Simulation summary

Formula, Symmetry, System, Method, Remark, Result, observed
ordered Zr0.5Ti0.5Se2, #10, uniaxial strain ∥ [010]: -3%, optB88-vdW, without LO-TO splitting, highest-frequency Γ mode without LO–TO splitting 277 1/cm, -
In2O3, Pbcn, -0.75% uniaxial strain along [010], PBEsol, -, mean atomic volume 12.3 Å3/atom, unstrained In2O3 (R-3c): volume = 12.61 Å³/atom (diffraction)
Ba2Cu3, #166, -, PBEsol, -, electronic DOS in a window of about ±0.2 eV centered on the Fermi energy 0.477 states/eV per atom; polycrystalline shear modulus in the Voigt-Reuss-Hill approximation 15.10 GPa; VRH-averaged elastic modulus E 39.38 GPa; C11 55.29 GPa; C12 25.69 GPa; C13 24.31 GPa, -
TiV2S3Se3, #156, -, vdW-DF-cx, -, magnetic moment per atom 0.19 μ_B/atom, -
W4NbC5, #38, -, HSEsol, -, mean atomic volume 10.3 Å3/atom, -
ordered AlP0.2Sb0.8, #160, under 1.5 GPa pressure, LAK, -, mean atomic volume 27.9 Å3/atom, -
AuSnSb, #216, -, PBEsol, doubtful, electronic DOS in a window of about ±0.4 eV centered on the Fermi energy 0.335 states/eV per atom, -
CoCu2In, P4/mmm, -, r²SCAN, "doubtful: the run may have ended in a false, metastable or unconverged electronic or spin state", formation enthalpy 0.17 eV per atom, -
Na3VO4, P-43m, -, vdW-DF, -, lowest optical-branch frequency at the BZ center (negative for an imaginary mode) 128.6 1/cm, -
Ti2S2SeTe, #156, -, optB88-vdW, -, electronic DOS in a window of about ±0.2 eV centered on the Fermi energy 0.332 states/eV per atom, -
Zr3SeS5, #146, "(0001) plane strained biaxially by +1%, remaining dimensions unchanged", SCAN+rVV10, -, calculated band gap Eg 1.26 eV, -
LaYSe4, #12, -, HSE06, -, calculated band gap Eg 2.39 eV, -
WMn2Pt, P4/mmm, -, PBEsol+DMFT, -, largest long-lived d-shell local moment in the paramagnetic state 1.038 μB; instantaneous d-shell moment (maximum over sites) 2.222 μB; ratio of the quasiparticle effective mass to the band mass 2.300, -
ScIn3N4, P-43m, -, AM05, -, mean atomic volume 15.4 Å3/atom, -
Nb3In, #223, -, HSE06, -, electronic DOS in a window of about ±0.2 eV centered on the Fermi energy 1.243 states/eV per atom, -
scheelite-type CaMoO4, I41/a, +1% uniaxial strain along [001], DD-r2SCANH, -, calculated band gap Eg 6.11 eV, "unstrained CaMoO4 (tetragonal scheelite, I41/a): band gap = 3.79 eV (powder, UV-vis diffuse reflectance)"
Ta2NbIr, #123, -, HSE06, without LO-TO splitting, highest-frequency Γ mode without LO–TO splitting 249 1/cm, -
MgLa2, #63, biaxially strained by +1% in the (001) plane, PBEsol, -, lowest optical-branch frequency at the BZ center (negative for an imaginary mode) 26.10 1/cm, -
Mg3ZnGa2Al3, #189, -, HSE06, -, mean atomic volume 18.3 Å3/atom, -
B2 NiMn, -, uniaxial strain ∥ [110]: -0.8%, HSEsol, -, lowest optical-branch frequency at the BZ center (negative for an imaginary mode) 262.9 1/cm, -
Cd3Hg2S4Te, #44, -, r²SCAN, -, longest S–neighbour distance in the first coordination sphere 2.593 Å, -
K4SiCN4, #12, -, DD-RSH-CAM, -, calculated band gap Eg 4.10 eV, -
Cs2BaMnBr6, P-3m1, -, HSE06, -, a-axis length 8.000 Å; unit cell dimension c 7.802 Å; ρ 3.600 g/cm3; average nearest-neighbor distance ⟨dNN⟩ 2.964 Å; average nearest-neighbor distance around Cs (CN = 9) 3.907 Å, -
TaSb4, #15, using the VSb4 cell parameters, HSE06, doubtful: it relaxed to a cell whose proportions differ from the given one's by over 8%, calculated band gap Eg 0.00 eV, -
TaTi2CN2, Cm, -, HSE06, -, electronic DOS in a window of about ±0.2 eV centered on the Fermi energy 0.305 states/eV per atom; spin polarization near EF 30.21 %; largest local magnetic moment (spin contribution) 0.597 μB, -
CsTlI2, R3m, -, PET-MAD-S 1.6 (machine-learned potential), -, bulk modulus B0 12 GPa, -
Ni3In, #221, "ε = +2.4% along [001], all other strain components zero", r²SCAN, -, average nearest-neighbor distance ⟨dNN⟩ 2.615 Å; distance from indium to the closest atom in its first coordination shell 2.615 Å; longest In–neighbour distance in the first coordination sphere 2.647 Å, -
Sc2InYN4, #8, -, PBEsol, -, bulk modulus B0 187 GPa, -
LaZnPO, #166, uniaxial strain ∥ [11-20]: -3%, r²SCAN, without LO-TO splitting, highest-frequency Γ mode without LO–TO splitting 411 1/cm, -
Na2LaBiTeS3, Pm, "+1% uniaxial strain along [001], other dimensions held", PBEsol, -, static relative permittivity 25.0, -
CsZn2BO3Cl2, R32, -1.5% biaxial strain in the (0001) plane, GW (G0W0 from HSE06), -, calculated minimum direct energy gap 7.432 eV, -
Ga4AlBN6, R3, -, HSE06, -, calculated band gap Eg 4.07 eV, -